With r2SCAN, we obtain for orthorhombic LaNiGa2 (space group Cmcm, #63) an energy of formation of -0.65 eV/atom.

With r2SCAN, we obtain for monoclinic Al6TeO12 (space group C2/m, #12) a lattice thermal conductivity in its best direction at 300 K by the Boltzmann equation in r2SCAN of 15.27 W/(m K).

Calculations on monoclinic Ta5V7O24 (space group Pm, #6) with r²SCAN+U yield a shear modulus of 99 GPa and a Young's modulus of 259 GPa.

Calculations on a (001)-oriented monoclinic Sr7Ge5N4 surface (space group P2_1/m, #11) with r²SCAN+rVV10 yield a work function of 3.18 eV.

Calculations on orthorhombic TaV3B6 (space group Amm2, #38) with r2SCAN yield a volume of 8.8 Å³/atom.

Calculations on vacancy-ordered double perovskite cesium chlorostannate with r2SCAN yield a volume of 32.0 Å³/atom. When Cs2SnCl6 (Fm-3m) is measured, the volume is 30.78 Å³/atom (diffraction).

With PBEsol, we obtain for tetragonal ZrNbGe (space group I4/mmm, #139) a volume of 18.1 Å³/atom.

With r²SCAN+rVV10, we obtain for a (0001)-oriented rhombohedral SbAsTe3 surface (space group R3m, #160) a surface energy of 0.18 J/m2.

Calculations on monoclinic Zn4Si10O23F2 (space group C2, #5) with HSEsol yield a net moment of 0.00 μB/atom.

With r2SCAN, we obtain for a (100)-oriented tetragonal KBa2SiO4F surface (space group I4/mcm, #140) a surface energy of 0.66 J/m2.

Calculations on monoclinic MgAl2TiN4 (space group Pc, #7) with r2SCAN yield an energy of formation of -1.53 eV/atom.

With HSE06, we obtain for rhombohedral Li2ScMgSnSb (space group R3m, #160) a volume of 22.5 Å³/atom.

With r²SCANh, we obtain for cubic SrLaNi2O6 (space group Fm-3m, #225) (remark: the magnetic order is undecided) a largest atomic moment of 0.92 μB, a magnetisation of 0.11 T and a lead of parallel spins over the best other order of 87 meV per magnetic atom.

Calculations on hexagonal tungsten(IV) sulfide (WS2) (space group P6_3/mmc, #194) with r2SCAN yield a calculated Kane energy of the transition across the least direct gap of 4.34 eV.

Calculations on rhombohedral Zn3SnGeTe5 (space group R3m, #160) with HSE06 yield a calculated least direct gap of 1.13 eV and a calculated band gap with spin-orbit coupling of 0.95 eV.

Calculations on tetragonal La3BiThO4Te (space group P4mm, #99) with HSE06 yield a calculated least direct gap of 1.04 eV, a density of 7.89 g/cm³ and an energy above competing phases of 52 meV/atom.

With HSE06, we obtain for CoAsS (space group Pmn21) a calculated band gap of 0.82 eV. Experiment gives CoAsS (cobaltite, Pca21) a band gap of 0.6 eV (298 K).

With PBEsol, we obtain for GaV12O6 (space group R-3) a bulk modulus of 242 GPa.

With AMSET without the carriers' screening of phonons (r²SCAN's bands fitted to HSE06's, with spin-orbit coupling), we obtain for tetragonal HgAsP (space group P4_12_12, #92) (temperature: 600, bands: hse06, carriers: holes, doping: 19) a mobility of holes at 600 K by AMSET of 44 cm²/(V s), a mobility of holes at 600 K by AMSET along the second-best axis of 31 cm²/(V s), a share of polar phonons in the pure crystal's scattering of holes at 600 K of 95 %, a rate at which polar phonons scatter holes in the pure crystal at 600 K of 87.5 per ps, a mobility with 10¹⁹ holes per cm³ at 600 K by AMSET of 39 cm²/(V s) and a conductivity with 10¹⁹ holes per cm³ at 600 K by AMSET of 63 S/cm.

Calculations on monoclinic Cs4CoTiO6 (space group C2/m, #12) with r²SCAN+U yield a largest atomic moment of 2.93 μB, a magnetisation of 0.00 T and a lead of parallel spins over the best other order of -3 meV per magnetic atom.

Calculations on Hf2SiAsTe2 (space group P-4m2) with r2SCAN yield a phonon-limited resistivity at 300 K of 16.4 μΩ cm.

Calculations on ZnC2 (space group P42/mnm) with r2SCAN yield a density of 4.03 g/cm³, an energy above competing phases of 863 meV/atom and a cohesive energy of 4.70 eV/atom.

Calculations on monoclinic gadolinium sesquioxide (Gd2O3) (space group C2/m, #12) with r2SCAN yield a lowest optical vibration at Γ of 27 cm⁻¹.

With r2SCAN, we obtain for a (11-20)-oriented trigonal La4Ti3O12 surface (space group P31c, #159) a surface energy of 1.01 J/m2.